formula, symmetry, case, functional, calculated E_gap [eV], experimental value
Ta3W2Ni, P4/mmm, -, r2SCAN meta-GGA, 0.00, -
Hf2CrN, Immm, at the lattice parameters of Hf2TiN, PBEsol+DMFT, 0.00, -
WOF3, Cmcm, -, HSE06 hybrid DFT, 0.00, -
GeSSe, Pmn2_1, -, HSE06+D3(BJ), 0.51, -
NaScCdF6, P3, -, DD-RSH-CAM, 11.01, -
BeHg2Zn2Se5, I-4m2, "+2.4% [100] uniaxial strain, lateral dimensions fixed", HSE06 hybrid DFT, 1.22, -
TiAuGa, F-43m, at the lattice parameters of HfAuGa, GGA-PBEsol, 0.57, -
In4Al3P4Bi3, R3m, at the lattice parameters of In4Al3P4Sb3, rVV10, 0.00, -
rutile germanium oxide, P4_2/mnm, applied [001]–[110] shear of +4.5%, HSE06 hybrid DFT, 3.80, "unstrained GeO2 (rutile, P42/mnm): band gap 4.68 eV (10 K, optical absorption)"
AlB2P3, P3m1, -0.75% uniaxial strain along [0001], HSE06 hybrid DFT, 0.92, -
LaLiO2, P6_3/mmc, -, HSE06 hybrid DFT, 4.56, -
Cd6Se5S, P31m, -, B3LYP, 1.88, -